With PBE, we obtain for Mg1 O2 Zn1 (P-4m2, no. 115) ((001)-plane biaxial strain: -2%) an εs of 7.6.
With rev-vdW-DF2, we obtain for rock-salt PbSe (Fm-3m) an atomic volume of 29.4 Å³/atom. Measurements on it find a volume of 28.45 Å³/atom (120 K, diffraction).
With PW91, we obtain for B11 TiAg (P4/nmm) (+0.75% biaxial strain in the (001) plane) an average DOS within approximately ±0.2 eV of the Fermi level of 0.451 states/eV per atom, an E_strained − E_unstrained of 0.883 meV per atom and an avg. in-plane stress (+ = tension) of 0.871 GPa.
Calculations on Al1 Ga1 (P4/mmm, no. 123) with PBE yield an average DOS within approximately ±0.2 eV of the Fermi level of 0.390 states/eV per atom and an average Fermi velocity of 14.65 10⁵ m/s.
Calculations on P-AuBr (-4.5% uniaxial strain parallel to [100]) with GW (G₀W₀@PBE) yield a theoretical Eg of 2.45 eV.
With RPBE, we obtain for In1 N2 Sc1 (R-3m, no. 166) a theoretical Eg of 1.87 eV.
With PET-MAD-S 1.6 (machine-learned potential), we obtain for Ga1 In3 N4 (P3m1, no. 156) (under +1.8% shear between [11-20] and [0001]) an E_strained − E_unstrained of 0.818 meV per atom and a shear stress of 0.969 GPa.
Calculations on Ba2 O6 Ti1 Zr1 (Fm-3m, no. 225) with SevenNet-0 (machine-learned potential) yield an enthalpy of formation of -3.20 eV/atom.
With r2SCAN, we obtain for Nb4MoN5 (R-3m) (at 5 GPa) (remark: doubtful) an average DOS within approximately ±0.2 eV of the Fermi level of 0.481 states/eV per atom.
Calculations on Ge1 O2 Sn1 (P4/nmm, no. 129) ((001)-plane biaxial strain: -0.75%) with rev-vdW-DF2 yield an atomic volume of 15.9 Å³/atom.
With PBEsol, we obtain for C-type La2O3 (ε_biax = +2.4% in the (111) plane, all other strains zero) an εs of 20.3. When La2O3 (Ia-3) is measured, the static permittivity is 16 (film, 9 nm, MOS capacitance at room temperature).
Calculations on O5 Ta1 V1 (P21/m, no. 11) with PBE+D3(BJ) yield a cell length a of 6.476 angstrom, a cell parameter along the b axis of 3.754 angstrom, a c lattice constant of 6.998 angstrom, a theoretical density of 6.089 g/cc, an angle between the a and c axes of the conventional cell of 90.45 ° and a minimum distance from O to its nearest neighbors of 1.583 angstrom.
Calculations on Al3 Ni1 Ru1 (I4mm, no. 107) with PBE yield an elastic constant C33 of 256.9 GPa, an elastic constant C44 of 95.94 GPa, an isotropic Poisson ratio (VRH) of 0.273, a longitudinal wave velocity of the polycrystalline aggregate of 6.745 km/s, a polycrystalline transverse sound velocity of 3.770 km/s and a ΘD (elastic) of 526.4 K.
Calculations on Hf1 N3 Ti2 (P21/m, no. 11) with PBE yield an average DOS within approximately ±0.4 eV of the Fermi level of 0.403 states/eV per atom, an energy relative to the P2/m ordering of -6.545 meV per atom, a GH of 166.7 GPa, a Young's modulus (Voigt–Reuss–Hill average) of 411.7 GPa, a highest Γ-point phonon frequency of the simulation cell of 588.2 1/cm and an isotropic Poisson ratio (VRH) of 0.235.
Calculations on Al2 Ga1 Sb3 (P3m1, no. 156) with GW (G₀W₀@PBE) yield a theoretical smallest direct gap of 1.007 eV.
With PBEsol, we obtain for Ag1 Cl2 Cu1 (P-4m2, no. 115) an atomic volume of 21.6 Å³/atom.
Calculations on La1 Si4 Zr3 (Pm, no. 6) with PET-MAD-S 1.6 (machine-learned potential) (remark: without LO-TO splitting) yield a highest phonon wavenumber at q = 0 (without LO–TO splitting) of 357 1/cm.
With LAK, we obtain for Bi1 La1 O6 Ti2 (P4/mmm, no. 123) (at p = 4 GPa) an atomic volume of 12.5 Å³/atom.
Calculations on O3 W1 (P4/nmm, no. 129) with PET-OMat-S (machine-learned potential) yield a lowest optical phonon frequency at Γ (imaginary shown as negative) of -25.62 1/cm.
Calculations on normal spinel NiAl2O4 (+1.5% uniaxial strain parallel to [110]) with PET-OMat-S (machine-learned potential) yield an E_strained − E_unstrained of 1.336 meV per atom and an axial stress under uniaxial loading (tensile positive) of 3.070 GPa.
Calculations on As2 Co2 Pt1 (Ibam, no. 72) with PBE yield a cell length a of 6.097 angstrom, a cell parameter along the b axis of 9.295 angstrom and a c lattice constant of 5.161 angstrom.
Calculations on B1 In2 N3 (P63mc, no. 186) with PBE yield a reciprocal of the direction-averaged inverse hole effective mass of 0.143 m₀.
Calculations on 2H-SiC (P63mc) (started as wurtzite) with LDA (remark: doubtful: it includes the strain energy of another functional's geometry) yield a ΔE (vs. P3m1 phase) of -815.1 meV per atom.
Calculations on zinc-blende GaN (F-43m) with AM05 yield a theoretical Eg of 1.81 eV. When it is measured, the band gap is 3.3 eV (zincblende, 0 K, direct).